First-principles data

Q: What does PET-MAD-S 1.6 (machine-learned potential) give for rock-salt lead(II) selenide (P = 6 GPa)?
A: The V/N is 26.8 A^3/atom.
In the lab, PbSe (Fm-3m) at ambient pressure shows a volume of 28.71 Å³/atom (diffraction).

Q: What does HSE06 give for cubic SbRh3 (No. 221) (-2.4% (001) biaxial strain)?
A: The V/N is 14.5 A^3/atom.

Task: estimate the r²SCAN+rVV10 result for trigonal lithium hexafluorotitanate (No. 162).
Answer: V/N 9.9 A^3/atom
Experimentally, Li2TiF6 (P42/mnm) has a volume of 10.64 Å³/atom (diffraction).

Task: estimate the PET-OMat-S (machine-learned potential) result for monoclinic Ga2Cu2GeO6 (No. 12) (P = 9 GPa).
Answer: V/N 11.4 A^3/atom

Task: estimate the PET-OMAD-S+D3(BJ) (machine-learned potential) result for 2H-WS2 (P63/mmc) (+2% biaxial strain in the (0001) plane).
Answer: V/N 17.1 A^3/atom
When unstrained WS2 (P63/mmc) is measured, the volume is 17.68 Å³/atom (diffraction).

Task: estimate the rVV10 result for monoclinic W2ZrS5Se (No. 8).
Answer: V/N 20.7 A^3/atom

Task: estimate the r2SCAN result for rhombohedral Sc4Ba3O9 (No. 148) (+1.5% (11-20) biaxial strain).
Answer: V/N 14.7 A^3/atom

Task: estimate the rVV10 result for orthorhombic BeHF (No. 24) (-1% (100) biaxial strain).
Answer: V/N 10.1 A^3/atom

Task: estimate the rigid-ion Morse (force field) result for 2H-cuprous aluminate (No. 194) (+0.8% (10-10) biaxial strain).
Answer: V/N 10.0 A^3/atom
In experiments on unstrained CuAlO2 (P63/mmc), the volume is 9.99 Å³/atom (diffraction).

Task: estimate the SCAN+rVV10 result for scheelite-type bismuth(III) arsenate.
Answer: V/N 12.6 A^3/atom
When it is measured, the volume is 12.58 Å³/atom (diffraction).

Q: What does LDA give for trigonal PtTaS3Se (No. 156)?
A: The V/N is 18.6 A^3/atom.

Q: What does r²SCAN+rVV10 give for tetragonal AlInZnS4 (No. 82)?
A: The V/N is 22.3 A^3/atom.

Q: What does r²SCAN+D3(BJ) give for monoclinic indium monotelluride (No. 12)?
A: The V/N is 35.7 A^3/atom.
Experimentally, InTe (Fm-3m) has a volume of 29.22 Å³/atom (diffraction).

Q: What does r²SCAN+rVV10 give for Rb2MoH4Br2 (I4/mmm)?
A: The V/N is 21.8 A^3/atom.

Q: What does r²SCAN+SOC give for NbCuZn2 (P4/mmm)?
A: The V/N is 14.2 A^3/atom.

Task: estimate the MACE-MPA-0 (machine-learned potential) result for orthorhombic ordered ZrSi0.25Ge0.75Te0.5Se0.5 (No. 42) (remark: doubtful: it relaxed to a cell whose proportions differ from the given one's by over 8%).
Answer: V/N 20.3 A^3/atom

Q: What does EAM (force field) give for rhombohedral Al2Ni5 (No. 166)?
A: The V/N is 12.4 A^3/atom.

Q: What does rVV10 give for monoclinic ScTeBr (No. 12)?
A: The V/N is 34.9 A^3/atom.

Q: What does PET-OMAD-S (machine-learned potential) give for V4CrFe (P4/mmm) (+2% biaxial strain in the (001) plane)?
A: The V/N is 12.3 A^3/atom.

Q: What does r2SCAN give for orthorhombic Ga2CaSiP2N2 (No. 42)?
A: The V/N is 16.1 A^3/atom.

Q: What does PET-OMat-S (machine-learned potential) give for rhombohedral WNi3TiHf (No. 160)?
A: The V/N is 14.4 A^3/atom.

Task: estimate the PBEsol result for tetragonal AlAg2BS4 (No. 82).
Answer: V/N 18.1 A^3/atom

Q: What does LDA give for monoclinic Cu2Pt (No. 12)?
A: The V/N is 12.3 A^3/atom.

Q: What does PET-OMAD-S (machine-learned potential) give for zinc-blende gallium(III) nitride (No. 216) (+1.2% (110) biaxial strain)?
A: The V/N is 11.6 A^3/atom.
When unstrained GaN (P63mc) is measured, the volume is 11.52 Å³/atom (diffraction).